Sn₂CdPb₃Se₆ in Amm2 by r²SCAN -> computed band gap 0.00 eV
CdSiN2 in I-42d, -1.2% biaxial strain in the (001) plane by GGA-PBEsol -> lowest optical phonon at the zone centre (negative if imaginary) 127.0 cm⁻¹, mean electronic relative permittivity 5.764, long-wavelength refractive index (mean over directions) 2.401, birefringence (extraordinary less ordinary index) -0.069
BiTlNa₂IBr₅ in P1 by GGA-PBEsol -> mean electronic relative permittivity 4.377, long-wavelength refractive index (mean over directions) 2.092
Sn₃HgPb₂Se₆ in C2/m by HSE06 -> volume 28.2 Å³ per atom
GaNb₂Ti in P4₂/mmc, on the lattice of TiNb2Sn by HSEsol -> density of states within about 0.2 eV of the Fermi level 0.961 states/eV per atom
ordered AlAs₀.₂Sb₀.₈ in R3m, at 2 GPa by r²SCAN -> lowest optical phonon at the zone centre (negative if imaginary) 39.99 cm⁻¹, mean lattice thermal conductivity at 300 K 37.55 W/(m K), lattice thermal conductivity across the c axis at 300 K 41.27 W/(m K), mean lattice thermal conductivity at 300 K with a single isotope of each element 38.36 W/(m K)
AgBTeSe in I212121 by r²SCAN -> formation energy 0.01 eV per atom
NiPd₂Co in P4/mmm by HISS (remark: doubtful: it relaxed to a cell whose proportions differ from the given one's by over 8%) -> volume 13.8 Å³ per atom
Al₃Pt in Pm-3m by GGA-PBEsol -> formation energy -0.47 eV per atom
ScIn2AlO6 in C2/m by GGA-PBEsol -> volume 11.0 Å³ per atom
MgIn2TiO6 in R3 by HSE06 -> volume 11.3 Å³ per atom
Lu₄Ba₃O₉ in R3 by r²SCAN -> lattice constant a 5.999 Å, lattice constant c 24.87 Å, density 8.072 g/cm³, mean distance to the nearest neighbour 2.270 Å, shortest distance from O to its first shell of neighbours 2.161 Å, longest distance from O to its first shell of neighbours 2.356 Å [experimental value: a = 6.03, c = 24.753 Å]
AlIn₂P₂N in Cm by r²SCAN (remark: doubtful) -> hole mass (harmonic mean over directions) 0.535 m_e
Sc₃SiC in Pm-3m by r²SCAN -> formation energy -0.82 eV per atom
tungsten pentafluoride in C2/c, +1.2% biaxial strain in the (001) plane by r²SCAN+rVV10 -> lowest optical phonon at the zone centre (negative if imaginary) 64.80 cm⁻¹
CoRuHfSc in F-43m by r²SCAN -> electron-phonon coupling constant λ 0.065, electrons' mean free path at 300 K 43.45 nm
AgBiF4 in P4/mmm by PET-OMAD-S (machine-learned potential) (remark: without LO-TO splitting) -> highest zone-center phonon frequency 364 cm⁻¹
AlCuNi in Imm2 by LDA -> density of states within about 0.2 eV of the Fermi level 0.446 states/eV per atom, mean Fermi velocity 6.374 10⁵ m/s
PtLaAsF in P4/nmm by PET-MAD-S 1.6 (machine-learned potential) (remark: doubtful: it relaxed to a cell whose proportions differ from the given one's by over 8%) -> volume 18.2 Å³ per atom
ZrS2 in R-3m, on the lattice of ZrSe2 by rVV10 -> lowest optical phonon at the zone centre (negative if imaginary) 120.7 cm⁻¹
Cu₃PtTa₂ in R-3m, on the lattice of Ta2PtAl3 by GGA-PBEsol -> density of states within about 0.2 eV of the Fermi level 1.166 states/eV per atom
Be4Zn4S5Se3 in P3m1 by GGA-PBEsol -> mean electron effective mass 0.26 electron masses
Ag₅La in F-43m by PBEsol+D3 -> formation energy -0.22 eV per atom
Ag4Zn2SnGeS8 in P1 by PET-OMat-S (machine-learned potential) -> bulk modulus 55 GPa